Simulation summary

Within r²SCAN, BaAl2S4 (Fddd) is found to have a mean atomic volume of 25.5 Å³ per atom. CsCa2Br5 (I4/mcm) was studied in r2SCAN+rVV10, where its mean atomic volume equals 31.5 Å³ per atom. Within r²SCAN, MnRuRhSb (F-43m) is found to have a compression modulus of 200 GPa. Lu2MnS4 thiospinel was studied in r²SCAN, where its density ρ equals 5.47 g cm⁻³, its energy above the lowest-energy combination of other phases equals -5 meV/atom and its atomization energy per atom equals 5.37 eV atom⁻¹. When it is measured, the density is 5.44 g/cm³ (spinel). Within r²SCAN, Yb2Pb (P63/mmc) is found to have a compression modulus of 41 GPa. Within r²SCAN, AgLaTi2O6 (R32) is found to have a density ρ of 6.25 g cm⁻³, an energy above the lowest-energy combination of other phases of 46 meV/atom and an atomization energy per atom of 6.30 eV atom⁻¹. LaGeI (P-3m1) was studied in r2SCAN+rVV10, where its density ρ equals 5.78 g cm⁻³, its energy above the lowest-energy combination of other phases equals 9 meV/atom, its atomization energy per atom equals 4.54 eV atom⁻¹ and its N(E_F) equals 0.36 per eV per atom. LiTaMoO6 (P21212) (gap: HSE06, wavelength: 589, thickness: 500) was studied in r2SCAN+rVV10, where its theoretical Kane energy E_P of the lowest direct interband transition equals 0.32 eV. Ir4Pd2P3 (I4/mmm) was studied in r²SCAN, where its mean atomic volume equals 14.6 Å³ per atom. CsAlTe2 (C2/c) was studied in r2SCAN+rVV10, where its density ρ equals 4.31 g cm⁻³, its energy above the lowest-energy combination of other phases equals -94 meV/atom and its atomization energy per atom equals 3.38 eV atom⁻¹. CuAlGeSe4 (I-4) was studied in r2SCANh, where its theoretical E_g^dir equals 2.10 eV, its density ρ equals 4.87 g cm⁻³ and its energy above the lowest-energy combination of other phases equals -1 meV/atom. Measurements on CuAlGeSe4 (tetragonal) find a density of 4.75 g/cm³. Within r2SCAN+rVV10, Cs2AgAu (R-3m) is found to have a density ρ of 4.91 g cm⁻³ and an atomization energy per atom of 2.12 eV atom⁻¹. Within r²SCAN, Rh2Ge (I4/mmm) is found to have a mean atomic volume of 13.9 Å³ per atom. In the lab, Rh2Ge (Pnma) shows a volume of 13.73 Å³/atom (diffraction). Within optB86b-vdW, LiZrPtIn (F-43m) is found to have a density ρ of 9.87 g cm⁻³. Within r²SCAN, Mn3Ni8Cu2Ga3 (P4/mmm) is found to have a mean atomic volume of 11.7 Å³ per atom. Within r2SCAN+rVV10, Na2Ta3Cl9 (C2/m) is found to have a density ρ of 4.76 g cm⁻³, an energy above the lowest-energy combination of other phases of 3 meV/atom and an atomization energy per atom of 4.52 eV atom⁻¹. Within GGA-PBE, Tc2FeAl (Fm-3m) is found to have a density ρ of 8.53 g cm⁻³, an energy above the lowest-energy combination of other phases of 167 meV/atom, an atomization energy per atom of 5.67 eV atom⁻¹ and a N(E_F) of 1.04 per eV per atom. ScVF6 (Fm-3m) was studied in r²SCAN, where its theoretical E_g equals 0.86 eV. Within r²SCAN, KNOF2 (Pnma) is found to have a density ρ of 2.27 g cm⁻³, an energy above the lowest-energy combination of other phases of -13 meV/atom and an atomization energy per atom of 3.51 eV atom⁻¹. MgMnGe2O6 (C2/c) was studied in r2SCAN+U, where its max. atomic moment equals 4.21 Bohr magnetons, its magnetic polarization J equals 0.00 T and its ferromagnetic stabilization energy relative to the lowest competing magnetic order equals -15 meV per magnetic atom. Within HSE, LaTiTaO6 (P-31c) is found to have a theoretical E_g of 5.28 eV. Cs4TiTe4 (P42/nmc) was studied in GGA-PBE, where its E_f equals -1.04 eV atom⁻¹. Within HSE, Cs2FeCl5 (P4/mmm) is found to have a Heyd–Scuseria–Ernzerhof (HSE06) energy gap E_g of 2.94 eV. BiIrSe3 (Pnma) was studied in r2SCAN+D4, where its E_f equals -0.40 eV atom⁻¹.